According to r²SCAN+rVV10, hexagonal potassium lithium telluride KLiTe in P6_3/mmc has a computed VBM–CBM gap of 3.00 eV.
At the r²SCAN+rVV10 level, cubic thorium rhodium antimonide ThRhSb in F-43m shows a ΔEf of -1.16 eV atom⁻¹.
According to DFT-HSE06, calcite-type BO3Sc in R-3c has a computed minimum direct band gap of 6.30 eV.
According to isotropic Eliashberg theory in PBEsol, TaBeB in P-6m2 has a superconducting transition temperature from isotropic Eliashberg theory of 0.0 K.
At the r²SCAN+rVV10 level, cubic K2SiF6 in Fm-3m shows a bulk elastic modulus of 29 GPa.
At the DFT-r2SCAN level, cubic F6MgZr shows a magnetic moment per atom of 0.00 Bohr magnetons per atom.
According to DFT-HSE06, Na2TiF6 in P321 has a computed minimum direct band gap of 7.25 eV.
According to PBEsol with the coupling to phonons, A15 Cr3Ge has a linear specific heat coefficient of 10.03 mJ/(mol K²).
At the DFT-r2SCAN level, reidite (O4SiZr) shows a magnetic moment per atom of 0.00 Bohr magnetons per atom.
According to DFT-r2SCAN, tetragonal samarium platinum silicide SmPt2Si2(100) in P4/nmm has a surface energy σ of 1.38 J m⁻².
At the DFT-r2SCAN level, ScAu2Al in Fm-3m shows an atomic volume of 17.6 A^3/atom.
Experiment gives CsPbBr3 (Pnma) a volume of 39.83 Å³/atom (diffraction). At the r²SCAN+rVV10 level, orthorhombic cesium lead bromide CsPbBr3 in Cmcm shows an atomic volume of 37.2 A^3/atom.
According to r²SCAN+rVV10, half-Heusler PtSbY has a magnetic moment per atom of 0.00 Bohr magnetons per atom.
At the PBEsol, quasi-harmonic to first order level, β′-AlNi2Ti shows a PBEsol coefficient of linear thermal expansion (CLTE) at 300 K, averaged over the three axes of 11.1 ppm/°C, a linear thermal expansivity α averaged from 300 K to 1000 K using the PBEsol functional of 11.9 ppm/°C and a Grüneisen γ (PBEsol, 300 K) of 1.88.
According to DD-r²SCANH with spin-orbit coupling, TlLaSe2 in R-3m has an excess of the smallest direct bandgap over the fundamental bandgap at the DD-r2SCANH level of 0.49 eV.
According to r²SCAN+rVV10, Tl2CdGeTe4 in I-42m (remark: without LO-TO splitting) has a highest Γ-point phonon frequency of 220 1/cm.
At the DFT-r2SCAN level, rhombohedral C2Na2O6Zn in R-3m shows a mass density of 3.29 g/cm^3, an energy relative to the most stable decomposition products of 31 meV per atom and a crystal binding energy relative to isolated atoms of 4.97 eV atom⁻¹.
At the DFT-HSE06 level, monoclinic IOY in C2/m shows a computed VBM–CBM gap of 4.08 eV.
According to DFT-r2SCAN, tetragonal thulium platinum silicide TmPt2Si2(101) in I4/mmm has a surface energy σ of 1.41 J m⁻².
When Mg3Cd (P63/mmc) is measured, the formation enthalpy is -22.6 kJ/mol for Mg3Cd, or -0.0586 eV/atom (298 K). At the DFT-r2SCAN level, Mg3Cd in P63/mmc shows a ΔEf of -0.08 eV atom⁻¹.
At the DFT-PBEsol level, orthorhombic scandium platinum silicide Sc2Pt3Si2 in Pbam shows a minimum plasma frequency over all directions of 1.07 eV, a maximum plasma frequency over all directions of 2.19 eV, a √⟨v_F²⟩ of 3.29 10⁵ m/s, a bulk resistivity times mean free path, ρ0λ of 55.7 10⁻¹⁶ Ω m², a ρ × λ (best axis) of 37.0 10⁻¹⁶ Ω m² and a resistivity–mean free path product along the least favorable axis of 124.9 10⁻¹⁶ Ω m².
According to r²SCAN+rVV10, cubic zirconium rhodium antimonide ZrRhSb(111) in F-43m (remark: may be polar) has a surface energy σ of 2.09 J m⁻².
According to phonons at Γ and the response to a field (r²SCAN), Li2MgSiS4 in Pmn21 has a static dielectric constant εs (AMSET input) of 6.4 and an effective PO phonon energy ħω_PO of 52 meV.
According to r²SCAN, of the electrons alone, at long wavelengths, trigonal cesium tin fluoride Cs2SnF6 in P-3m1 has an optical anisotropy Δn of 0.021 and an index of refraction (n) of 1.501.